Simulation summary

HSE06@PBE gives ordered Ba$_{0.5}$Sr$_{0.5}$ZrO$_{3}$ (space group No. 123) a calculated band gap of 5.1 eV.

PET-MAD-S 1.6 (machine-learned potential) predicts that TiVMoSi$_{6}$ (space group No. 3) has an enthalpy of formation of -0.5 eV per atom.

GGA-PBEsol predicts that Ba$_{3}$Mn$_{2}$O$_{8}$ (space group No. 166) has a magnetization M of 0.3 μB/atom.

r²SCAN gives Mn3Fe3Pb2 (space group P-6m2) an average DOS within approximately ±0.2 eV of the Fermi level of 0.900 states/eV per atom, a spin polarisation in the vicinity of the Fermi level of -22.42 % and a largest atomic spin magnetic moment of 3.033 μ_B.

When unstrained HgS (F-43m) is measured, the volume is 25.05 Å³/atom (diffraction). GGA-PBEsol predicts that HgS (space group P63mc) (+2.25% biaxial strain in the (0001) plane) has an atomic volume of 26 Å^3/atom.

HSE06@PBE predicts that Mg2SnGeN4 (space group Pc) (+1% uniaxial strain along [001]) has a calculated band gap of 3.0 eV.

GGA-PBE predicts that GeSiN2O (space group P21) (-1.5% biaxial strain in the (100) plane) has an electron effective mass of 0.43 m_0.

PET-MAD-S 1.6 (machine-learned potential) predicts that LiInIr$_{4}$O$_{8}$ (space group No. 216) (ε$_{biax}$ = +2% in the (001) plane) has a strain energy per atom of 4.820 meV/atom and a mean biaxial stress (tension positive) of 3.168 GPa.